DFT results

| Crystal | Symmetry | System | Functional | Remark | Result | expt. |
|---|---|---|---|---|---|---|
| Ta₄Co₃Ir₃Al₆ intermetallic | C2, #5 | - | PET-OMat-S (machine-learned potential) | - | lowest optical phonon at the zone centre (negative if imaginary) 53.13 cm⁻¹ | - |
| OSr₂Te | P4/nmm, #129 | - | MS2 | - | onset of strong absorption (10 per μm) 3.372 eV; reflectance at 589 nm 17.27 %; refractive index at 589 nm 2.422; extinction coefficient at 589 nm 0.000; refractive index at 193 nm 1.853; extinction coefficient at 193 nm 1.699 | - |
| titanium iridium oxide (TiIrO₃) | R3c, #161 | - | PET-OMat-S (machine-learned potential) | - | elastic constant C11 214.8 GPa; elastic constant C12 195.2 GPa; elastic constant C13 214.2 GPa; elastic constant C33 284.2 GPa; elastic constant C44 4.14 GPa | - |
| Ge₄Pb₅Si₇ | Pm, #6 | +1.8% shear deformation between [010] and [001] | DFT-r2SCAN | - | mean distance to the nearest neighbour 2.505 Å; shortest distance from Pb to its first shell of neighbours 2.596 Å; longest distance from Pb to its first shell of neighbours 3.517 Å | - |
| Ti2Pt2InSb | I-42d | -1.2% biaxial strain in the (001) plane | DFT-PBEsol | - | volume 19.2 Å³ per atom | - |
| Au₄Ni intermetallic | I4/mmm, #139 | - | DFT-r2SCAN | - | volume 16.1 Å³ per atom | - |
| V₄Co intermetallic | Fmmm, #69 | external pressure of 12 GPa | HISS | - | density of states within about 0.2 eV of the Fermi level 0.788 states/eV per atom | - |
| CCr₂N₂Nb₂ | Imm2, #44 | - | SevenNet-0 (machine-learned potential) | - | shear modulus (Hill average) 48.91 GPa; Young's modulus (Hill average) 137.5 GPa; Poisson's ratio (Hill average) 0.405; longitudinal speed of sound in a polycrystal 6.561 km/s; transverse speed of sound in a polycrystal 2.619 km/s; elastic Debye temperature 397.5 K | - |
| AgCu₂PTe₄ | Aem2, #39 | - | DFT-r2SCAN | - | energy of formation 0.02 eV per atom | - |
| cesium cadmium cobalt hydride (CsCdCoH₆) | P312, #149 | external pressure of 12 GPa | DFT-r2SCAN | - | volume 11.0 Å³ per atom | - |
| Ca₂Ni₂GaSn₃ intermetallic | Cm, #8 | external pressure of 0.5 GPa | HSE12s | - | volume 20.6 Å³ per atom | - |
| Br₂CaClCs | Cmcm, #63 | - | DFT (LDA) | - | mean electron mass 0.64 electron masses | - |
| Ti₂TaRh intermetallic | Ama2, #40 | - | SevenNet-0 (machine-learned potential) | - | shear modulus (Hill average) 29.97 GPa; Young's modulus (Hill average) 85.37 GPa; Poisson's ratio (Hill average) 0.424; longitudinal speed of sound in a polycrystal 4.849 km/s; transverse speed of sound in a polycrystal 1.757 km/s; elastic Debye temperature 234.6 K | - |
| Ca₃YPt₄ intermetallic | I4/mmm, #139 | -0.75% uniaxial strain parallel to [001] | optB88-vdW | - | density of states within about 0.2 eV of the Fermi level 0.308 states/eV per atom | - |
| Cd₂Se₅Sn₄Te | P3m1, #156 | cell parameters taken from Pb₂Sn₄Se₅Te | v2-sregTM | - | computed smallest direct gap 0.612 eV | - |
| lithium hafnium rhodium germanide (LiHfRhGe) | F-43m, #216 | - | WC | doubtful | hole mass (harmonic mean over directions) 0.633 m_e | - |
| Fe3Co | Cmmm | - | RPA@PBEsol | doubtful: it includes the strain energy of another functional's geometry | energy of formation -0.03 eV per atom | - |
| C₂H₉N₁₁O₈ | C2/c, #15 | external pressure of 0.5 GPa | rVV10 | doubtful: two programs disagree under rVV10 | mean electron mass 5.35 electron masses | - |
| beta-SeSn | Cmcm, #63 | external pressure of 1 GPa | r2SCAN+rVV10 | - | volume 25.8 Å³ per atom | SeSn (Fm-3m) at ambient pressure: volume 27.27 Å³/atom (diffraction) |
| bixbyite In₂O₃ | Ia-3, #206 | biaxial ε_∥ = +1.5%, (111) plane | DFT-HSE06 | - | computed band gap 2.46 eV | unstrained In2O3 (Ia-3): band gap 2.89 eV |
| Au₂BiIn₂Ni₂Sb | Pm, #6 | - | PET-OMat-S (machine-learned potential) | without LO-TO splitting | top optical phonon 217 cm⁻¹ | - |
| HgMg₅Se₄Te₂ | P3m1, #156 | - | vdW-DF3-opt1 | doubtful: it includes the strain energy of another functional's geometry | energy of formation -0.95 eV per atom | - |
| palladium nickel silicide (PdNiSi) | P4/nmm, #129 | - | DFT-r2SCAN | - | elastic constant C33 363.1 GPa; elastic constant C44 86.52 GPa; Poisson's ratio (Hill average) 0.327; longitudinal speed of sound in a polycrystal 6.007 km/s; transverse speed of sound in a polycrystal 3.049 km/s; elastic Debye temperature 437.4 K | - |
| SrPd2Si2 | P4/nmm | - | DFT-HSE06 | - | density of states within about 0.2 eV of the Fermi level 0.366 states/eV per atom | - |
| LaYSbBi | R3m | - | MS0 | - | density of states within about 0.2 eV of the Fermi level 0.140 states/eV per atom | - |
| lutetium titanium nitride (LuTi₃N₄) | P6₃/mmc, #194 | - | MACE-MPA-0 (machine-learned potential) | - | shear modulus (Hill average) 164.6 GPa; Young's modulus (Hill average) 405.5 GPa; elastic constant C11 454.0 GPa; elastic constant C12 144.0 GPa; elastic constant C13 141.1 GPa; elastic constant C33 508.1 GPa | - |
| potassium sodium niobium oxide (K₃NaNb₄O₁₂) | Im-3m, #229 | - | M11 | - | computed smallest direct gap 8.313 eV | - |
| In₆N₂P₃Sb | Pm, #6 | - | SCAN | doubtful: it includes the strain energy of another functional's geometry | energy of formation -0.06 eV per atom | - |
| barium nickel oxide (Ba₃NiO₄) | R-3c, #167 | biaxial ε_∥ = +1%, (0001) plane | vdW-DF | - | largest spin moment on one atom 1.260 μB | - |
| La3CoAlS7 | P63 | spins ferromagnetic | B1WC | - | computed band gap 1.66 eV | - |
| Sn | C2/m | - | DFT-r2SCAN | without LO-TO splitting | top optical phonon 201 cm⁻¹ | Sn (β-Sn, I41/amd): highest zone-centre phonon 126.6 cm⁻¹ (Γ5 mode, zero-pressure value of fit to pressure data, Raman spectroscopy) |
| scheelite-type ScVO4 | I41/a | -1% biaxial strain in the (001) plane | SevenNet-l3i5 (machine-learned potential) | - | volume 10.7 Å³ per atom | unstrained ScVO4 (I41/amd): volume 11.72 Å³/atom (diffraction) |